DFT results

At the CAM-B3LYP level, pilsenite (Bi4Te3) (R-3m) (remark: doubtful) shows a calculated width of the largest electronic gap close to E_F of 1.692 eV and a calculated HOMO-LUMO gap of 1.692 eV. At the B3PW91 level, Sn substituting for Sb in K2CaCdSb2 (P-4m2) (1 in 8) (remark: doubtful) shows a calculated width of the largest electronic gap close to E_F of 1.104 eV and a calculated HOMO-LUMO gap of 1.104 eV. According to HSE, In2Ga3P4Sb (P1) has a calculated width of the largest electronic gap close to E_F of 0.360 eV and a calculated HOMO-LUMO gap of 0.360 eV. According to HSE, In_Te in KTeOF3 (P2_1) (x_In = 12.5%) (remark: doubtful) has a calculated width of the largest electronic gap close to E_F of 3.476 eV. At the HSE level, Ga_Sn in SnAu2Cs2S4 (C2/c) (site fraction 1/4) shows a calculated width of the largest electronic gap close to E_F of 1.531 eV, a calculated HOMO-LUMO gap of 1.390 eV, a net spin magnetization integrated over the cell of 1 μB and a highest spin moment of any atom of 0.327 μB. According to HSE, neutral La_Ag in AgLaBaS3 (C2/m) (calculated in a cell of 36 atoms) (remark: doubtful: the moment doesn't fit the electron count, so bands are partly filled on this k-mesh) has a calculated width of the largest electronic gap close to E_F of 2.084 eV, a calculated HOMO-LUMO gap of 0.000 eV, a net spin magnetization integrated over the cell of 1 μB and a highest spin moment of any atom of 0.182 μB. At the r²SCAN level, a 2D form of Pt3SeS5 shows a calculated width of the largest electronic gap close to E_F of 1.919 eV and a calculated HOMO-LUMO gap of 1.919 eV. In experiments on SrHfO3 (Pnma), the band gap is 6.1 eV (film, spectroscopic ellipsometry). At the r2SCAN+rVV10 level, orthorhombic strontium hafnium oxide (Pnma) shows a calculated width of the largest electronic gap close to E_F of 4.776 eV and a calculated HOMO-LUMO gap of 4.776 eV. According to GGA-PBEsol, Zr_Hf in TiHfSi2O8 (Pm) (site fraction 1/4) has a calculated width of the largest electronic gap close to E_F of 1.846 eV and a calculated HOMO-LUMO gap of 1.846 eV. According to r²SCAN, Ti2HfSiO8 (Imm2) has a calculated width of the largest electronic gap close to E_F of 2.141 eV and a calculated HOMO-LUMO gap of 2.141 eV. At the vdW-DF3-opt1 level, Se_P in Ga6N3P2As (C222) (site fraction 1/4) shows a calculated width of the largest electronic gap close to E_F of 0.340 eV and a calculated HOMO-LUMO gap of 0.000 eV. According to HSE, neutral F_i in IrCs3F6 (C2/m) (calculated in a cell of 30 atoms) has a calculated width of the largest electronic gap close to E_F of 2.490 eV, a calculated HOMO-LUMO gap of 0.642 eV and a net spin magnetization integrated over the cell of 1 μB. At the HSE level, Ag2ZnSiO4 (I-4) shows a calculated width of the largest electronic gap close to E_F of 2.092 eV and a calculated HOMO-LUMO gap of 2.092 eV. In the lab, ZnSiP2 (chalcopyrite, I-42d) shows a band gap of 2.1 eV (earlier experiments on single crystals). According to HSE, Bi_Si in chalcopyrite zinc silicon diphosphide (site fraction 1/8) has a calculated width of the largest electronic gap close to E_F of 0.673 eV and a calculated HOMO-LUMO gap of 0.000 eV. According to HSE, neutral Ga_As in AlGa3P2As2 (Cmm2) (calculated in a cell of 32 atoms) (remark: doubtful: the moment doesn't fit the electron count, so bands are partly filled on this k-mesh) has a calculated width of the largest electronic gap close to E_F of 0.617 eV, a calculated HOMO-LUMO gap of 0.000 eV, a net spin magnetization integrated over the cell of 0.500 μB and a highest spin moment of any atom of 0.083 μB. According to HSE, WYN3 (Pmc2_1) has a calculated width of the largest electronic gap close to E_F of 2.535 eV and a calculated HOMO-LUMO gap of 2.535 eV. Experimentally, undoped H6PNO4 (I-42d) has an optical gap of 6.8 eV (approximate one-photon absorption edge). According to HSE, Si_P in H6PNO4 (I-42d) (site fraction 1/4) (remark: doubtful: the cell's symmetry or starting geometry may have kept it from a lower structure) has a calculated width of the largest electronic gap close to E_F of 5.886 eV, a calculated HOMO-LUMO gap of 1.088 eV and a highest spin moment of any atom of 0.224 μB. According to HSE, neutral P_i in CrPO4F (C2/c) (calculated in a cell of 28 atoms) has a calculated width of the largest electronic gap close to E_F of 3.105 eV, a calculated HOMO-LUMO gap of 3.105 eV, a net spin magnetization integrated over the cell of 13 μB and a highest spin moment of any atom of 3.720 μB. According to HSE, neutral Se_Pb in a sheet of SnPbSe2 (calculated in a cell of 36 atoms) has a calculated width of the largest electronic gap close to E_F of 1.219 eV and a calculated HOMO-LUMO gap of 1.219 eV. According to vdW-DF3-opt2, Rb2SnZn2Te4 (P-1) has a calculated width of the largest electronic gap close to E_F of 0.359 eV and a calculated HOMO-LUMO gap of 0.359 eV. At the r2SCAN+D3(BJ) level, neutral O_i in AlGaIn4N6 (P3) (calculated in a cell of 36 atoms) shows a calculated width of the largest electronic gap close to E_F of 0.916 eV and a calculated HOMO-LUMO gap of 0.916 eV. According to HSE06+D3(BJ), Zr substituting for Ti in TiCl2 (Fmm2) (1 in 12) has a calculated width of the largest electronic gap close to E_F of 1.285 eV and a calculated HOMO-LUMO gap of 1.285 eV. At the HSE level, Cu2Sc3CsTe6 (C2/m) shows a calculated width of the largest electronic gap close to E_F of 0.756 eV and a calculated HOMO-LUMO gap of 0.756 eV. Measurements on undoped MgGeP2 (sphalerite, F-43m) find a band gap of 2.0 eV. At the GGA-PBEsol level, Bi substituting for P in MgGeP2 (I-42d) (3.12% Bi) shows a calculated width of the largest electronic gap close to E_F of 1.122 eV and a calculated HOMO-LUMO gap of 1.122 eV. At the HSE level, Mn3K2S4 (P2/c) (remark: not the ground state) shows a calculated width of the largest electronic gap close to E_F of 2.450 eV, a calculated HOMO-LUMO gap of 2.450 eV and a highest spin moment of any atom of 4.468 μB. According to ωB97X, Cs2TeO2F4 (C2/m) has a calculated width of the largest electronic gap close to E_F of 10.35 eV and a calculated HOMO-LUMO gap of 10.35 eV. According to HSE, OsLi4H6 (R-3c) has a calculated width of the largest electronic gap close to E_F of 4.024 eV and a calculated HOMO-LUMO gap of 4.024 eV. According to GGA-PBEsol, neutral Hf_i in ZrHfBa2O6 (Fm-3m) (calculated in a cell of 40 atoms) (remark: doubtful: the moment doesn't fit the electron count, so bands are partly filled on this k-mesh) has a calculated width of the largest electronic gap close to E_F of 2.219 eV and a calculated HOMO-LUMO gap of 0.000 eV. At the GW (G0W0@r2SCAN) level, Sr_Nb in trilithium niobate (Li3NbO4) (I-43m) (site fraction 1/4) shows a calculated width of the largest electronic gap close to E_F of 2.816 eV and a calculated HOMO-LUMO gap of 2.736 eV. At the HSE03 level, NaAuPbTe2 (P-1) shows a calculated width of the largest electronic gap close to E_F of 1.387 eV and a calculated HOMO-LUMO gap of 1.387 eV. At the GW (G0W0@r2SCAN) level, Ru_Si in sinoite (disilicon dinitride oxide) (x_Ru = 6.25%) shows a calculated width of the largest electronic gap close to E_F of 3.278 eV and a calculated HOMO-LUMO gap of 3.278 eV. At the PBE0 level, Ge8SSe6Te (P1) (remark: doubtful) shows a calculated width of the largest electronic gap close to E_F of 0.926 eV and a calculated HOMO-LUMO gap of 0.926 eV.